Measurements on BaCuB2O5 (C2) find a volume of 13.04 Å³/atom (diffraction). r2SCAN+D4 predicts that BaCuB2O5 (C2, no. 5) has a volume of 13 Å³ per atom.

In experiments on ZnFe2O4 (Fd-3m), the band gap is 1.9 eV (approximate value). revPBE+D3 predicts that spinel ZnFe2O4 (Fd-3m, no. 227) has a calculated band gap of 0.4 eV.

r2SCAN-L gives B2 TiOs (Pm-3m, no. 221) a formation energy of -0.8 eV per atom.

As measured, Bi2Hg3S2Cl8 (C2/m) has a = 12.938, b = 7.383, c = 9.261 Å (on the paper's own axes). r²SCAN gives Bi2Hg3S2Cl8 (C2/m, no. 12) a lattice constant a of 13.095 Å, a lattice constant b of 7.495 Å, a lattice constant c of 9.387 Å and a cell angle β of 117.01 degrees.

As measured, BaSrTi2O6 (alloy, Pm-3m) has a smallest direct gap of 3.96 eV (film, optical transmittance). LDA gives BaSrTi2O6 (Fm-3m, no. 225) a calculated least direct gap of 1.83 eV.

Measurements on NbMn2 (P63/mmc) find a formation enthalpy of -45.2 kJ/mol (at 298 K, by drop calorimetry). MS2 gives NbMn2 Laves phase a formation energy of -0.1 eV per atom.

Measurements on HfAu2 (I4/mmm) find a = 3.527, c = 8.663 Å (MoSi2 type). BEEF-vdW predicts that HfAu2 (I4/mmm, no. 139) has a lattice constant a of 3.586 Å and a lattice constant c of 8.879 Å.

Experiment gives LiF (Fm-3m) a bulk modulus of 67.1 GPa (rocksalt, 293 K). PBEsol gives LiF a bulk modulus of 72 GPa.

r2SCANh predicts that Ge has a calculated band gap of 0.9 eV.

When HoIr (Pm-3m) is measured, a = 3.383 Å (diffraction). r2SCAN+D4 gives HoIr (Pm-3m, no. 221) a lattice constant a of 3.375 Å.

As measured, Lu2O3 (Ia-3) has a bulk modulus of 139 GPa (293 K). rev-vdW-DF2 predicts that Lu2O3 (Ia-3, no. 206) has a bulk modulus of 162 GPa.

HSE06+D3 gives melilite-type Ca2ZnSi2O7 a formation energy of -2.9 eV per atom.

When GaCl3 (C2/m) is measured, the volume is 29.31 Å³/atom (diffraction). r2SCANh predicts that GaCl3 (C2/m) has a volume of 31 Å³ per atom.

In the lab, Be2SiO4 (R-3) shows a shear modulus of 98.9 GPa (isotropic average of measured elastic constants), a C11 of 341.9 GPa, a C12 of 148 GPa and a C13 of 136 GPa. HSE06+D3 gives Be2SiO4 (R-3, no. 148) an isotropic shear modulus of 105 GPa, an isotropic Young's modulus of 267 GPa, an isotropic Poisson's ratio of 0.274, an elastic constant C11 of 342 GPa, an elastic constant C12 of 148 GPa and an elastic constant C13 of 95.7 GPa.

Experimentally, Sr (Fm-3m) has a = 6.085 Å (α, fcc). r²SCAN predicts that Sr (Fm-3m) has a lattice constant a of 6.097 Å.

In the lab, TlCl (Pm-3m) shows an electronic permittivity of 5 (low temperature). PBE+D3 predicts that TlCl (Pm-3m, no. 221) (remark: D3 may have made this false) has an electronic permittivity of 4.98.